First-principles data

| Formula | Space group | Case | Theory | Volume [Å³ per atom] | experiment |
|---|---|---|---|---|---|
| Sc2GaBi3 | P-6m2 | - | GGA-PBE | 28.9 | - |
| TcO3 | Pm-3m | - | LDA | 12.7 | - |
| Zn5S4Se | Cm | - | WC | 20.2 | - |
| Al2PAs | F-43m | - | GFN1-xTB (tight binding) | 21.4 | - |
| Si2GeO6 | C2 | -3% (001) biaxial strain | GGA-PBEsol | 12.4 | - |
| Ti2CuAl | P4/mmm | -1% (001) biaxial strain | r²SCAN | 14.9 | - |
| Hg2TeS | R-3m | - | r²SCAN | 24.7 | - |
| Ca3Pt3CdPb | R-3m | - | GGA-PBEsol | 23.0 | - |
| CdB2ZrO6 | R-3 | - | MACE-MPA-0 (machine-learned potential) | 11.4 | - |
| WMoO6 | P21/m | - | rev-vdW-DF2 | 12.7 | - |
| cubic CsPbBr3 | Pm-3m | - | RPBE | 46.4 | volume 40.45 Å³/atom (diffraction) |
| WSbI | P-6m2 | - | rev-vdW-DF2 | 24.2 | - |
| AgZn | P4/mmm | - | r²SCAN | 15.5 | AgZn (Pm-3m): volume 15.72 Å³/atom (diffraction) |
| Hf9WCr3As | P63/mmc | - | GGA-PBE | 19.3 | - |
| B2 TiFe | - | - | MACE-MPA-0 (machine-learned potential) | 12.9 | volume 13.18 Å³/atom (diffraction) |
| alpha-CuInSe2 | - | uniaxial strain ∥ [110]: +2.4% | PBE+D4 | 24.7 | unstrained CuInSe2 (I-42d): volume 24.30 Å³/atom (293 K, diffraction) |